Crystal, Symmetry, System, Functional, Remark, Result, measured
Fe2O3, No. 167, -, PBEsol, -, average DOS within approximately ±0.2 eV of the Fermi level 0.791 states/eV per atom; spin polarisation near the Fermi level -98.54 %; largest atomic spin magnetic moment 0.939 Bohr magnetons, "Fe2O3 (hematite, R-3c): ordered moment = 4.9 μB (for Fe, bulk)"
Co8Sn, No. 139, "(100) slab, 11.3 Å thick", PBEsol+DMFT, -, long-time d-shell moment in the paramagnet (maximum over sites) 1.218 Bohr magnetons; maximum instantaneous local moment of a d shell 1.742 Bohr magnetons; quasiparticle mass renormalisation 2.722, -
MnGa, No. 166, -, BEEF-vdW, -, average DOS within approximately ±0.4 eV of the Fermi level 0.720 states/eV per atom; spin polarisation near the Fermi level -7.44 %; largest atomic spin magnetic moment 2.821 Bohr magnetons, -
Ge4SSe3, P21/m, "sheet, 1 layer", sX-LDA, -, conduction band minimum below the vacuum level 3.47 eV, -
NbW, No. 227, -, HSE06, doubtful: it includes the strain energy of another functional's geometry, heat of formation -0.06 eV per atom, -
thortveitite (Sc2Si2O7), -, "Si-site Li, sublattice concentration 1/6", GW (G₀W₀@r2SCAN), -, calculated widest DOS gap near the Fermi level EF 4.022 eV; calculated energy gap between occupied and unoccupied states 1.951 eV, -
Ta2WMoO11, No. 160, "two-dimensional crystal, thickness of 2 layers", optB88-vdW, doubtful, harmonic average of the effective mass of holes over crystal directions 1.623 m_e, -
TiRuPtAl, P4mm, "Sc substituting for Ti, 1 in 8", GAM, doubtful: it includes the strain energy of another functional's geometry, substitution energy E_sub -0.16 eV, -
V4NiGa, No. 65, -, PBEsol, -, compression modulus 195 GPa, -
Sr2MgIn2, P4/mbm, "Sn substituting for In, 1 in 12", r2SCAN, -, a 8.018 Å; lattice parameter c 5.186 Å; mean dopant–neighbour distance over the 9 closest atoms 3.351 Å; relative change in volume per atom -0.241 %, -
Mg2SiO4, Cmc21, "Nb substituting for Mg (4-fold site), 1 in 12", HSE06, -, calculated widest DOS gap near the Fermi level EF 4.368 eV; calculated energy gap between occupied and unoccupied states 1.322 eV; total magnetic moment per cell 1 Bohr magnetons; largest atomic spin magnetic moment 0.601 Bohr magnetons, "undoped Mg2SiO4 (forsterite, Pnma): band gap = 8.8 eV (298 K, approximate value)"
PtPd3P, No. 12, -, N12, -, heat of formation -0.45 eV per atom, -
ordered Mg0.25Zn0.75O, No. 63, "Mg-site Li, sublattice concentration 1/4", HSE06, -, calculated widest DOS gap near the Fermi level EF 3.172 eV; calculated energy gap between occupied and unoccupied states 0.000 eV, "Mg0.25Zn0.75O (alloy, wurtzite, P63mc): band gap = 3.8 eV (film, 300 K, optical absorption)"
WMoS3Se, P-3m1, "P substituting for Se, 1 in 6", MACE-MPA-0+D3(BJ) (machine-learned potential), -, substitution energy E_sub 1.02 eV, -
BaPtSi3, I4mm, "(100) surface, 6.6 Å film", GAM, -, workfunction 3.48 eV, -
ordered Hf0.5Zr0.5SeTe, No. 164, "Se-site Bi (next to 3 Hf), sublattice concentration 1/16", r2SCAN+D3(BJ), -, substitution energy E_sub 2.79 eV, -
VCr, -, "(010) thin film, around 10 Å thick, {110} surface in the parent cubic setting, substitutional W on the outermost Cr sites", PBEsol, -, workfunction 5.16 eV, -
Cs3AuGe4, No. 59, "(100) slab, 10.7 Å thick", r2SCAN+D3(BJ)-ATM, -, conduction band minimum below the vacuum level 2.17 eV, -
Ta2Rh3, Fdd2, "(010) surface, 9.8 Å film", PET-OMat-S (machine-learned potential), -, surface formation energy 2.52 J m-2, -
MgHfZrZn, P4mm, "(110) surface, 8.7 Å film", PBEsol, -, average DOS within approximately ±0.2 eV of the Fermi level 0.903 states/eV per atom, -
Ca2ZrO4, No. 55, "(100) slab, 5.7 Å thick", PBEsol, -, surface formation energy 1.45 J m-2, -
BaCaZnBi2, Cmc21, -, vdW-DF3-opt1, doubtful: it includes the strain energy of another functional's geometry, heat of formation -0.77 eV per atom, -
Pd3Cu, No. 194, "(0001) slab, 8.9 Å thick", r2SCAN+SOC, -, average DOS within approximately ±0.2 eV of the Fermi level 1.159 states/eV per atom, -
Ba15LaBi4Se8, No. 6, -, MS-PBEl, -, average DOS within approximately ±0.4 eV of the Fermi level 0.679 states/eV per atom, -